| crystal | space group | case | method | remark | result | experiment |
|---|---|---|---|---|---|---|
| H-type La2Si2O7 | P-1 | - | PBEsol0 | - | calculated maximum bandgap in the neighbourhood of the Fermi energy 7.410 eV; calculated HOMO-LUMO energy gap ΔEHL 7.410 eV | - |
| chalcopyrite ZnSnAs2 | I-42d | - | B3PW91 | - | calculated maximum bandgap in the neighbourhood of the Fermi energy 0.872 eV; calculated HOMO-LUMO energy gap ΔEHL 0.872 eV | band gap 0.7 eV (polycrystal, thermal gap from Arrhenius slope of high-temperature conductivity) |
| Al4CO4 | Cmc21 | Nb substituting for Al (site 3 of 3), 12.5% Nb | HISS | doubtful | calculated maximum bandgap in the neighbourhood of the Fermi energy 2.297 eV | - |
| defect chalcopyrite MnGa2Se4 | - | - | RS-DDH | - | calculated maximum bandgap in the neighbourhood of the Fermi energy 2.373 eV; calculated HOMO-LUMO energy gap ΔEHL 2.373 eV; largest on-site spin moment 4.443 μ_B | band gap 2.67 eV (defective chalcopyrite, single crystal, 0 K, temperature-dependent optical absorption), ordered moment 4.8 μB (for Mn, neutron powder diffraction at 4.2 and 3 K) |
| Mg2BeCdS4 | R3m | - | DFT-HSE06 | - | calculated maximum bandgap in the neighbourhood of the Fermi energy 3.212 eV; calculated HOMO-LUMO energy gap ΔEHL 3.212 eV | - |
| InGa6P2As5 | Cm | - | PBEsol+D3(BJ) | - | calculated maximum bandgap in the neighbourhood of the Fermi energy 0.542 eV; calculated HOMO-LUMO energy gap ΔEHL 0.542 eV | - |
| RbCl3 | R-3m | Se at the Cl position (4-fold site), 1 out of 24 | DFT-HSE06 | doubtful: the run may have ended in a false, metastable or unconverged electronic or spin state | calculated maximum bandgap in the neighbourhood of the Fermi energy 2.481 eV; calculated HOMO-LUMO energy gap ΔEHL 0.000 eV | - |
| CdZn3STe3 | Pmm2 | Se at the Te position (next to 2 Cd and 2 Zn), 1 out of 12 | DFT-HSE06 | - | calculated maximum bandgap in the neighbourhood of the Fermi energy 1.536 eV; calculated HOMO-LUMO energy gap ΔEHL 1.536 eV | - |
| Sc4InAlN6 | P2/m | Ga at the Al position, 1 out of 4 | DFT-HSE06 | - | calculated maximum bandgap in the neighbourhood of the Fermi energy 1.952 eV; calculated HOMO-LUMO energy gap ΔEHL 1.952 eV | - |
| Ag2HgGeS2Se2 | C2 | Au at the Hg position, 1 out of 4 | DFT-HSE06 | - | calculated maximum bandgap in the neighbourhood of the Fermi energy 0.623 eV; calculated HOMO-LUMO energy gap ΔEHL 0.000 eV | - |
| CaYAgS3 | C2/m | Te at the S position (next to 4 Ag and 2 Y), 1 out of 18 | DFT (LDA) | - | calculated maximum bandgap in the neighbourhood of the Fermi energy 0.379 eV; calculated HOMO-LUMO energy gap ΔEHL 0.379 eV | - |
| K2Mg2AsBi | P4mm | Ca substituting for Mg, 1 in 8 | DFT-PBEsol | - | calculated maximum bandgap in the neighbourhood of the Fermi energy 0.653 eV; calculated HOMO-LUMO energy gap ΔEHL 0.653 eV | - |
| BiGaO3 | Pmc21 | - | HISS+SOC | - | calculated maximum bandgap in the neighbourhood of the Fermi energy 3.897 eV; calculated HOMO-LUMO energy gap ΔEHL 3.897 eV | - |
| Al2O3 | P21/c | P at the O position (site 1 of 3), 4.17% P doping | GW (G₀W₀@HSE06) | doubtful | calculated maximum bandgap in the neighbourhood of the Fermi energy 2.286 eV | undoped Al2O3 (α (sapphire), R-3c): band gap 8.8 eV |
| 3R beta-CuCNS | R3m | - | DFT-r2SCAN | - | calculated maximum bandgap in the neighbourhood of the Fermi energy 2.382 eV; calculated HOMO-LUMO energy gap ΔEHL 2.382 eV | band gap 3.6 eV (beta, hexagonal (rhombohedral), powder, UV-visible absorption) |
| InGa3N4 | Pmm2 | neutral Ga vacancy (site 1 of 2), simulation box of 32 atoms | GW (G₀W₀@r²SCAN) | doubtful | calculated maximum bandgap in the neighbourhood of the Fermi energy 0.686 eV | InGa3N4 (alloy, P63mc): band gap 2.55 eV (film, 105 nm, 295 K, optical transmission) |
| NbOCl2Br | C2 | neutral O vacancy, simulation box of 30 atoms | DD-PBE0 | - | calculated maximum bandgap in the neighbourhood of the Fermi energy 1.719 eV; calculated HOMO-LUMO energy gap ΔEHL 1.061 eV; M_tot per cell 2 μ_B; largest on-site spin moment 0.434 μ_B | - |
| β-NaFeO2-type MgSiN2 | - | Sr at the Mg position, 1 out of 8 | DD-RSH-CAM | - | calculated maximum bandgap in the neighbourhood of the Fermi energy 5.973 eV; calculated HOMO-LUMO energy gap ΔEHL 5.973 eV | undoped MgSiN2 (Pna21): band gap 5.6 eV (X-ray emission and absorption) |
| Na4AgCl5 | C2/m | Se at the Cl position (site 2 of 3), 1 out of 15 | DFT-PBEsol | - | calculated maximum bandgap in the neighbourhood of the Fermi energy 2.644 eV; calculated HOMO-LUMO energy gap ΔEHL 0.000 eV | - |
| huntite-type LaFe3B4O12 | - | S at the O position (site 3 of 3), 4.17% S doping | HISS | not the ground state | calculated maximum bandgap in the neighbourhood of the Fermi energy 3.500 eV; calculated HOMO-LUMO energy gap ΔEHL 3.500 eV; M_tot per cell 30 μ_B; largest on-site spin moment 4.267 μ_B | - |
| Cs2PuO2Cl4 | C2/m | N at the O position, 25% N doping | DFT-HSE06 | doubtful | calculated maximum bandgap in the neighbourhood of the Fermi energy 2.408 eV | - |
| Cd2ZnSSe2 | P3m1 | Hg at the Zn position, 1 out of 4 | DFT-HSE06 | - | calculated maximum bandgap in the neighbourhood of the Fermi energy 1.589 eV; calculated HOMO-LUMO energy gap ΔEHL 1.589 eV | - |
| MgCd4SeTe4 | Cm | As at the Te position (site 3 of 4), 1 out of 12 | DFT-HSE06 | - | calculated maximum bandgap in the neighbourhood of the Fermi energy 1.569 eV; calculated HOMO-LUMO energy gap ΔEHL 0.000 eV | - |
| TlIO4 | I41/a | - | DFT-HSE06 | - | calculated maximum bandgap in the neighbourhood of the Fermi energy 3.142 eV; calculated HOMO-LUMO energy gap ΔEHL 3.142 eV | - |
| Zn5SSe3Te | P1 | neutral Te-on-Zn antisite (next to 2 S, 1 Se and 1 Te), 30-atom cell | DFT-r2SCAN | - | calculated maximum bandgap in the neighbourhood of the Fermi energy 0.792 eV; calculated HOMO-LUMO energy gap ΔEHL 0.792 eV | - |
| RhFeNi2O6 | R3 | - | HSE03 | - | calculated maximum bandgap in the neighbourhood of the Fermi energy 1.057 eV; calculated HOMO-LUMO energy gap ΔEHL 0.294 eV; largest on-site spin moment 4.075 μ_B | - |
| LiMnAsO5 | P-1 | neutral Li vacancy, simulation box of 32 atoms | DFT-HSE06 | doubtful | calculated maximum bandgap in the neighbourhood of the Fermi energy 2.032 eV; calculated HOMO-LUMO energy gap ΔEHL 2.032 eV; largest on-site spin moment 2.842 μ_B | - |
| MgZn5S4Se2 | P3m1 | Sb substituting for Se (next to 3 Mg and 1 Zn), 1 in 6 | RS-DDH | doubtful: a hybrid seldom loses a moment, so this one has probably kept a false state from its start | calculated maximum bandgap in the neighbourhood of the Fermi energy 0.997 eV; calculated HOMO-LUMO energy gap ΔEHL 0.000 eV; M_tot per cell 0.000 μ_B; largest on-site spin moment 0.000 μ_B | - |
| Mg2Zn4SSe5 | P3m1 | - | DFT-HSE06 | - | calculated maximum bandgap in the neighbourhood of the Fermi energy 2.670 eV; calculated HOMO-LUMO energy gap ΔEHL 2.670 eV | - |
| Ag2InAsTe4 | I-4 | P at the As position, 1 out of 4 | RS-DDH | - | calculated maximum bandgap in the neighbourhood of the Fermi energy 0.882 eV; calculated HOMO-LUMO energy gap ΔEHL 0.882 eV | - |
| Ga4TeSe3 | Pmn21 | Bi at the Te position, 1 out of 4 | HSE06+D3(BJ) | - | calculated maximum bandgap in the neighbourhood of the Fermi energy 0.644 eV; calculated HOMO-LUMO energy gap ΔEHL 0.000 eV | - |
| Mg3Nb6O11 | P-3m1 | Cu at the Mg position (4-fold site), 1 out of 6 | DFT-HSE06 | doubtful | calculated maximum bandgap in the neighbourhood of the Fermi energy 0.752 eV; M_tot per cell 0.999 μ_B | - |